Calculated properties

- Ti4ZnRh (space group P4/nmm), 8 GPa: PBEsol volume 15 Å³ per atom
- Hf2Pt3Si4 (space group P-3m1): SCAN formation energy -0.8 eV per atom
- AgCuAu2Sn2 (space group Immm), -1% uniaxial strain along [100]: r2SCAN lattice constant a 3.993 Å, lattice constant b 4.233 Å, lattice constant c 13.61 Å, density 11.58 g/cm³, mean distance to the nearest neighbour 2.746 Å, shortest distance from Cu to its first shell of neighbours 2.723 Å
- Mg2TaO3 (space group P-3m1): PET-OMat-S (machine-learned potential) shear modulus (Hill average) 124.0 GPa, Young's modulus (Hill average) 304.3 GPa, elastic constant C11 349.6 GPa, elastic constant C12 141.3 GPa, elastic constant C13 72.25 GPa, elastic constant C33 400.4 GPa
- Gd2C (space group R-3m), -2% uniaxial strain along [0001]: r2SCAN volume 23 Å³ per atom
- Ag3AsS4 (space group Pmn21): PET-MAD-S 1.6+D3(BJ) (machine-learned potential) volume 22 Å³ per atom [experimental value: volume 22.33 Å³/atom (diffraction)]
- RbYO2 (space group P6_3/mmc), 10 GPa: r2SCAN elastic constant C33 210.4 GPa, elastic constant C44 49.54 GPa, Poisson's ratio (Hill average) 0.292, longitudinal speed of sound in a polycrystal 6.258 km/s, transverse speed of sound in a polycrystal 3.393 km/s, elastic Debye temperature 451.6 K
- TiMnO4 (space group P21/c): PBEsol largest spin moment on one atom 2.544 μB